Calculated properties

HfSnGe2O8 [Cmmm, #65] by DFT (r2SCAN) → formation energy from the elements -2.31 eV/atom
RbIr2As2 [I4/mmm, #139] by DFT (r2SCAN) (remark: without LO-TO splitting) → highest-frequency Γ mode without LO–TO splitting 261 cm^-1
quartz (SiO2) [P3221, #154] by GAM → calculated E_g^dir 6.073 eV [measured: SiO2 (P42/mnm): optical gap = 8.75 eV (single crystal, 290 K, optical absorption threshold)]
Y2MnV3Al4C2 [Fmmm] by DFT (r2SCAN) (remark: not the ground state; without LO-TO splitting) → highest-frequency Γ mode without LO–TO splitting 665 cm^-1
RuPt [I41/amd, #141] by DFT-PBEsol → average volume per atom 14.1 Å3/atom
Hf2TaAlC4 [Pmmm, #47] by DFT (LDA) → formation energy from the elements -0.54 eV/atom
MgY4Se7 [Cm, #8] by AM05 → electron band mass 0.52 m₀
AgInTe2 [R-3m], on the lattice of AgBiTe2 by DFT-PBEsol → mean carrier speed at the Fermi energy 6.127 10⁵ m/s